Within r2SCAN+U, tetragonal Mg4FeO5 (No. 87) is found to have a bulk modulus of 168 GPa. In experiments on Mg0.8Fe0.2O (alloy, cubic B1 (rocksalt), high-spin, Fm-3m), the bulk modulus is 158 GPa (300 K, synchrotron powder XRD in diamond-anvil cell).
Within r2SCAN+rVV10, Rb3As9P2 (Pbcn) is found to have a bulk modulus of 13 GPa.
Within r2SCAN+rVV10, orthorhombic CdSnAsP (No. 24) is found to have a bulk modulus of 62 GPa.
NaCl-type TmS was studied in r2SCAN+rVV10, where its bulk modulus equals 116 GPa.
tetragonal Zr4Si7 (No. 115) was studied in DFT (r2SCAN), where its bulk modulus equals 133 GPa.
rhombohedral MgPTe3 (No. 148) was studied in DFT (r2SCAN), where its bulk modulus equals 17 GPa.
Within r2SCAN+U, monoclinic Cu3Ti2O6 (No. 12) is found to have a bulk modulus of 73 GPa.
tetragonal KSrP (No. 129) was studied in r2SCAN+rVV10, where its bulk modulus equals 21 GPa.
tetragonal NbW2GeSi5 (No. 107) was studied in DFT (r2SCAN), where its bulk modulus equals 208 GPa.
cubic SnMo2O8 (No. 198) was studied in DFT (r2SCAN), where its bulk modulus equals 89 GPa.
nowackiite (Cu6Zn3As4S12) was studied in r2SCAN+rVV10, where its bulk modulus equals 72 GPa.
orthorhombic YMnC2 (No. 63) was studied in DFT (r2SCAN), where its bulk modulus equals 173 GPa.
Within DFT (r2SCAN), tetragonal PtHg (No. 123) is found to have a bulk modulus of 164 GPa.
trigonal Mg2HfN2 (No. 164) was studied in r2SCAN+rVV10, where its bulk modulus equals 126 GPa.
orthorhombic InSnGeAs (No. 31) was studied in r2SCAN+rVV10, where its bulk modulus equals 57 GPa.
orthorhombic LiAg2AsTeS3 (No. 31) was studied in DFT (r2SCAN), where its bulk modulus equals 35 GPa.
Within r2SCAN+rVV10, tetragonal Rb2Cu2TiTe4 (No. 132) is found to have a bulk modulus of 29 GPa.
Within r2SCAN+rVV10, hexagonal ZrI2 (No. 194) is found to have a bulk modulus of 29 GPa.
Within r2SCAN+U, monoclinic Co2MnGa2O8 (No. 12) is found to have a bulk modulus of 151 GPa.
Within DFT (r2SCAN), tetragonal Re2GaGe2Si (No. 99) is found to have a bulk modulus of 206 GPa.
Pt6InSn (P4/mmm) was studied in DFT (PBEsol), where its bulk modulus equals 230 GPa.
Within r2SCAN+rVV10, GeSiS4 (P-4m2) is found to have a bulk modulus of 36 GPa.
Within DFT (r2SCAN), orthorhombic Sr2Si5N8 (No. 31) is found to have a bulk modulus of 169 GPa.
tetragonal Ta4N5 (No. 87) was studied in r2SCAN+rVV10, where its bulk modulus equals 319 GPa.